First-principles data

Q: What does SCAN give for Li6Nb7O14 (P63/m)?
A: The average volume per atom is 9.9 Å3/atom.

Task: estimate the r²SCAN+rVV10 result for V<sub>2</sub>Se<sub>9</sub> (C2/c, No. 15).
Answer: average volume per atom 24.6 Å3/atom

Q: What does r²SCAN give for RuY<sub>2</sub>O<sub>6</sub> (P2<sub>1</sub>/c, No. 14)?
A: The average volume per atom is 12.8 Å3/atom.

Q: What does r²SCAN give for Ta<sub>5</sub>BiAg<sub>5</sub>LiCs<sub>12</sub>Te<sub>24</sub> (F222, No. 22)?
A: The average volume per atom is 42.4 Å3/atom.

Task: estimate the r²SCAN result for Zr3Nb8C7 (P-3m1).
Answer: average volume per atom 13.8 Å3/atom

Q: What does r²SCAN+U give for Mn<sub>7</sub>CuSi<sub>16</sub>O<sub>40</sub> (P1, No. 1)?
A: The average volume per atom is 9.7 Å3/atom.

Task: estimate the r²SCAN+rVV10 result for In<sub>4</sub>ZnCdLi<sub>4</sub>Se<sub>4</sub>S<sub>6</sub> (P2<sub>1</sub>/m, No. 11).
Answer: average volume per atom 23.7 Å3/atom

Q: What does r²SCAN give for NiBaC<sub>2</sub> (P4/mmm, No. 123)?
A: The average volume per atom is 21.2 Å3/atom.

Q: What does r²SCAN give for Hf<sub>4</sub>C<sub>3</sub>O<sub>2</sub> (P-3m1, No. 164)?
A: The average volume per atom is 13.2 Å3/atom.

Q: What does r²SCAN give for PtNi<sub>6</sub> (C2/m, No. 12)?
A: The average volume per atom is 11.4 Å3/atom.

Q: What does r²SCAN+rVV10 give for Pt<sub>6</sub>IrNbB (P4/mcc, No. 124)?
A: The average volume per atom is 14.7 Å3/atom.

Task: estimate the r²SCAN result for CaLa3Al6Th2O18 (C2).
Answer: average volume per atom 10.8 Å3/atom

Q: What does r²SCAN+rVV10 give for Sc4Bi2O (I4/mmm)?
A: The average volume per atom is 20.8 Å3/atom.

Task: estimate the r²SCAN result for Nb<sub>2</sub>Hf<sub>3</sub>Sb<sub>3</sub> (P4/mmm, No. 123).
Answer: average volume per atom 22.0 Å3/atom

Task: estimate the r²SCAN result for PdMgY<sub>2</sub>O<sub>6</sub> (P2<sub>1</sub>/c, No. 14).
Answer: average volume per atom 11.4 Å3/atom

Q: What does r²SCAN+rVV10 give for TiAg<sub>2</sub>Cs<sub>2</sub>Te<sub>4</sub> (P4<sub>2</sub>/mcm, No. 132)?
A: The average volume per atom is 35.1 Å3/atom.

Task: estimate the r²SCAN result for Pb<sub>2</sub>Tl<sub>2</sub>Ag (P4bm, No. 100) (no spin).
Answer: average volume per atom 28.6 Å3/atom

Task: estimate the r²SCAN+rVV10 result for Al<sub>3</sub>GaTe<sub>5</sub> (R32, No. 155).
Answer: average volume per atom 30.8 Å3/atom

Task: estimate the HSEsol result for Ba16Ag15Sb15PH (Amm2).
Answer: average volume per atom 30.3 Å3/atom

Task: estimate the vdW-DF-cx result for ReBi<sub>3</sub>BaNaKO<sub>13</sub> (P-3, No. 147).
Answer: average volume per atom 16.6 Å3/atom

Task: estimate the r²SCAN+rVV10 result for NbSbS<sub>4</sub> (Cmm2, No. 35).
Answer: average volume per atom 25.9 Å3/atom

Q: What does r²SCAN+rVV10 give for SbB3N3F3 (P21)?
A: The average volume per atom is 12.4 Å3/atom.

Q: What does r²SCAN give for Hg<sub>2</sub>MnHf<sub>2</sub> (I4/mmm, No. 139)?
A: The average volume per atom is 19.1 Å3/atom.

Task: estimate the r²SCAN result for BaTa8Se5 (Cmmm).
Answer: average volume per atom 21.4 Å3/atom

Q: What does r²SCAN+rVV10 give for Al<sub>2</sub>Zn<sub>12</sub>AgCs (P321, No. 150)?
A: The average volume per atom is 18.4 Å3/atom.

Task: estimate the r²SCAN result for Al<sub>2</sub>Be<sub>2</sub>Sm<sub>4</sub>O<sub>11</sub> (C2, No. 5).
Answer: average volume per atom 10.7 Å3/atom

Q: What does r²SCAN+U give for VSiO<sub>3</sub> (R-3, No. 148)?
A: The average volume per atom is 9.2 Å3/atom.

Q: What does r²SCAN+rVV10 give for defect chalcopyrite cadmium aluminum selenide (I-4, No. 82)?
A: The average volume per atom is 25.5 Å3/atom.
As measured, it has a volume of 25.20 Å³/atom (diffraction).

Task: estimate the r²SCAN+rVV10 result for InBaKP<sub>2</sub> (Pbcm, No. 57).
Answer: average volume per atom 30.7 Å3/atom

Q: What does r²SCAN give for Cu<sub>8</sub>NbZr<sub>3</sub>Si<sub>8</sub> (P4/mmm, No. 123)?
A: The average volume per atom is 14.1 Å3/atom.

Task: estimate the r²SCAN+rVV10 result for Ta<sub>2</sub>ZrC<sub>3</sub> (Immm, No. 71).
Answer: average volume per atom 11.6 Å3/atom

Q: What does r²SCAN give for Ti<sub>13</sub>Sc<sub>19</sub>N<sub>32</sub> (R32, No. 155)?
A: The average volume per atom is 10.5 Å3/atom.